formula	symmetry	case	theory	remark	result	lab value
Li2TaNbO6	P4/m, no. 83	at 20 GPa	PW91	doubtful	hole effective mass (harmonic mean over directions) 0.691 m0	-
Sn3C2Ge	I-4m2, no. 119	-	DFT-r2SCAN	doubtful	D(E) averaged from about 0.2 eV below to about 0.2 eV above E_F 0.071 states/eV per atom	-
SnMgSe2	P4mm, no. 99	at 3 GPa	DFT (LDA)	-	D(E) averaged from about 0.2 eV below to about 0.2 eV above E_F 0.189 states/eV per atom; average electron speed at the Fermi level 4.978 10⁵ m/s	-
V3NbC3Si	Immm, no. 71	-	PET-OMAD-S (machine-learned potential)	-	average volume per atom 10.8 A^3/atom	-
ScInN2	P4/mmm	-	RPBE	-	formation enthalpy -0.56 eV atom⁻¹	-
Hf3ZrTi2N6	P-1	-0.8% biaxial strain in the (001) plane	DFT-r2SCAN	-	longest N–X distance (X = first-shell neighbor) 2.260 Å; lattice strain perpendicular to the (001) planes 0.609 %	-
tsumoite (bismuth monotelluride)	-	-	PBE+D3	-	formation enthalpy -0.24 eV atom⁻¹	formation enthalpy = -34 kJ/mol, or -0.1762 eV/atom (298 K, EMF of concentration cells)
BaSrTa2O6	P4/mmm, no. 123	-	DFT-PBEsol	-	formation enthalpy -2.99 eV atom⁻¹	-